Computed values

rev-vdW-DF2 gives Hf4C2SbTe [P-6m2] a volume per atom of 17.5 Å³/atom.
HSE06 predicts that CsNaHgS2 [I-4m2] has a theoretical band gap Eg of 1.82 eV.
HSE06 predicts that tetragonal Al3 Mn2 V1 [#123] (remark: doubtful) has a frequency of the lowest Γ-point optical mode (negative values denote imaginary frequencies) of 121.9 cm^-1.
MN15 gives orthorhombic Al2 In1 N1 P2 [#44] (at 4 GPa) a theoretical direct band gap of 3.339 eV.
MS-PBEl predicts that hexagonal H1 Te1 Y1 [#187] (-2.4% uniaxial strain along [0001]) has a volume per atom of 19.4 Å³/atom.
r²SCAN predicts that orthorhombic Cl1 In1 [#63] has a volume per atom of 29.5 Å³/atom. In experiments on Cl1 In1 (P213), the volume is 29.56 Å³/atom (diffraction).
r²SCAN predicts that rhombohedral ordered In0.25Ga0.75P [#160] has a crystallographic density Dx of 4.306 g/cm^3, a mean NN distance of 2.378 angstrom, an a of 3.932 angstrom, a c-axis lattice parameter of 38.70 angstrom and a mean distance between the phosphorus site and the 4 closest atoms of 2.413 angstrom.
r2SCAN+D3(BJ) predicts that TiSi4C5 [P3m1] has a ΔHf of -0.31 eV per atom.
LDA gives Sr2YS3 [P-3m1] a ΔHf of -2.30 eV per atom.
DD-r2SCANH gives CdMg2SeTe2 [C222] a theoretical band gap Eg of 2.05 eV.
mBEEF predicts that tetragonal Ba2 Hf1 Se4 [#139] has a ΔHf of -1.92 eV per atom.
r²SCAN gives rhombohedral As1 Cr1 F6 [#148] (remark: without LO-TO splitting) a highest optical phonon frequency at Γ of 579 cm^-1.